Simulation summary

r2SCAN meta-GGA gives SbGaAlAs3 in C222_1 a calculated energy gap of 0.00 eV.
DFT (PBEsol) predicts that Cd6MgS7 in R3m has a bulk modulus B_0 of 61 GPa.
r2SCAN meta-GGA gives LiMgPtAs in F-43m (on the lattice of LiMgPtSb) an average DOS within approximately ±0.2 eV of the Fermi level of 0.160 states/eV per atom and a Fermi-surface average of v_F of 6.267 10⁵ m/s.
DFT (PBEsol) predicts that In2Al3As4Sb in R3m has a Debye temperature from elastic constants of 289.4 K.
DFT (PBEsol) gives monoclinic H2CdO2 (+2% biaxial strain in the (001) plane) a static k value of 8.8.
DFT (PBEsol) gives cristobalite-type AlPO4 in I-4 (+2.25% uniaxial strain along [100]) a softest optical mode frequency at q = 0 (negative if unstable) of 99.75 cm⁻¹.
r2SCAN meta-GGA gives zircon-type LuPO4 in I41/amd (-3% uniaxial strain along [001]) a lattice parameter along the a axis of 6.863 Å, a lattice parameter c of 5.776 Å, a D_calc of 6.591 g/cc, a mean NN distance of 1.659 Å, a d_min(Lu–first shell) of 2.277 Å and a longest Lu–neighbour distance in the first coordination sphere of 2.288 Å. As measured, unstrained LuPO4 (I41/amd) has a density of 6.53 g/cm³. As measured, unstrained LuPO4 (zircon, I41/amd) has a = 6.792, c = 5.954 Å.
B1WC predicts that Cd4STe3 in Amm2 has a calculated energy gap of 1.12 eV.
r2SCAN meta-GGA predicts that PbSeS in Pmn2_1 has a cell volume per atom of 30.0 Å³ per atom.
optB88-vdW gives Co3Al2 in R-3m a magnetic moment per atom of 0.52 Bohr magnetons per atom.
optPBE-vdW predicts that In4AlPAs4 in Imm2 has a calculated energy gap of 0.00 eV.
BLYP gives MoNi3 in Pm-3n a calculated energy gap of 0.00 eV.
r2SCAN meta-GGA predicts that ferroelectric LiTaO3 (+4.5% biaxial strain in the (0001) plane) has a ΔE vs. the undeformed cell of 28.86 meV atom⁻¹ and an avg. in-plane stress (+ = tension) of 9.303 GPa.
GAM predicts that YScW10 in C2/m has a calculated energy gap of 0.00 eV.
DFT (PBEsol) gives NaLi4NBr2 in R-3m a cell volume per atom of 16.3 Å³ per atom.
HSE06 hybrid DFT predicts that LaCu4In in F-43m (+2% biaxial strain in the (001) plane) has a cell volume per atom of 17.4 Å³ per atom.
mTASK gives NdInOSe2 in P4/nmm a magnetic moment per atom of 0.59 Bohr magnetons per atom.
DFT (PBEsol) gives TlCuAgInCl6 in R3 (remark: doubtful: the cell and its end members may not have kept one structure) a formation energy referenced to the R-3 phases of TlCu2InCl6 and TlAg2InCl6 of 6.315 meV atom⁻¹.
DFT-LDA predicts that SnSb2S2Te2 in R3m has a formation energy from the elements of -0.25 eV atom⁻¹.
r2SCAN+D3(BJ)-ATM predicts that CaSr3S4 in P4/mmm (+1.5% biaxial strain in the (100) plane) has a softest optical mode frequency at q = 0 (negative if unstable) of 63.91 cm⁻¹, a direction-averaged optical dielectric constant of 4.336 and a n_∞ (orientational average) of 2.082.
DFT (PBEsol) gives Cd6SeS3Te2 in C2 a calculated energy gap of 0.47 eV.
DFT (PBEsol) predicts that Cd3SSeTe in Imm2 has a calculated E_g (direct) of 0.443 eV.
DFT (PBEsol) predicts that LaVO4 in I41/a (started as C2/c) (remark: without LO-TO splitting) has a top zone-centre optical mode of 833 cm⁻¹. Experiment gives LaVO4 (monoclinic monazite, P21/c) a highest zone-centre phonon of 874.1 cm⁻¹ (powder, 300 K, Raman spectroscopy).
DFT (PBEsol) gives GaB4N3P2 in Cm an average of the 2 shortest interatomic distances from the Ga site of 2.533 Å.